DFT results

Rb2AgPtBr6 (space group #139) | HSEsol | average volume per atom 29.6 Å3/atom
Si2O3Cl2 (space group R-3) | r2SCAN+D4 | average volume per atom 19.6 Å3/atom; vs measured: volume = 20.34 Å³/atom (291 K, diffraction)
KAgI2 (space group I-42d) | r2SCAN+rVV10 | net magnetization 0.00 μB per atom
wurtzite-stannite copper cadmium germanium sulfide | PBE | computed VBM–CBM gap 0.31 eV; vs measured: band gap = 2.05 eV (orthorhombic)
NaOsB2O6 (space group #31) | the learned potential PET-MAD, at its own relaxed structure and not DFT's | V_0 (MLIP-relaxed structure) 12.43 Å3/atom | formation energy from a machine learning potential at its own optimized geometries -1.964 eV/atom | machine-learned force field energy above the hull of competing phases at MLFF-optimised geometries 78 meV/atom
Rb5Cd2Tl11 (space group #38) | r2SCAN+rVV10 | formation energy from the elements -0.15 eV/atom
NaLiCaCl4 (space group #9) | r2SCAN+rVV10 | average volume per atom 24.3 Å3/atom
rock-salt lithium chloride | AFQMC on the volume (against r2SCAN) | AFQMC volume correction -2.4 %